1. zincblende AlSb: DFT-PBEsol volume 29 Å^3/atom; vs measured: volume = 28.86 Å³/atom (diffraction)
2. KLiSe (potassium lithium selenide) (space group P4/nmm, #129): DFT-PBEsol theoretical lowest direct band-gap energy E_dir 2.606 eV
3. Al2BP3 (space group Imm2, #44): DFT-PBEsol mean nearest-neighbour (NN) distance of aluminum for a coordination number of 4 2.348 Å
4. defect chalcopyrite CdGa2S4, at 3 GPa: DFT-PBEsol stiffness matrix element C13 48.26 GPa, stiffness matrix element C33 72.04 GPa, stiffness matrix element C44 38.85 GPa, Hill-averaged Poisson ratio 0.303, longitudinal sound velocity vl (polycrystalline) 4.476 km/s, S-wave velocity of the polycrystalline material 2.378 km/s
5. Zr2TaC3 (zirconium tantalum carbide) (space group P-3m1, #164): DFT-PBEsol ρ_calc 9.168 g/cm3, mean nearest-neighbour distance 2.274 Å, cell parameter a 3.240 Å, length of lattice vector c 7.960 Å, Ta-site bond length averaged over the 6 nearest neighbours 2.242 Å
6. L11 PtCu (space group R-3m, #166), under biaxial strain of +3% in the (0001) plane: DFT-PBEsol volume 14 Å^3/atom
7. intermetallic Ag3Sn (space group Pm-3m, #221): DFT-PBEsol bulk modulus K 100 GPa
8. CuAu-ordered GaP0.5As0.5 (space group P-4m2, #115), +2.25% (001) biaxial strain, out-of-plane dimension fixed: DFT-PBEsol strain-induced change in total energy 10.18 meV/atom, direction-averaged in-plane stress σip (positive for tension) 3.567 GPa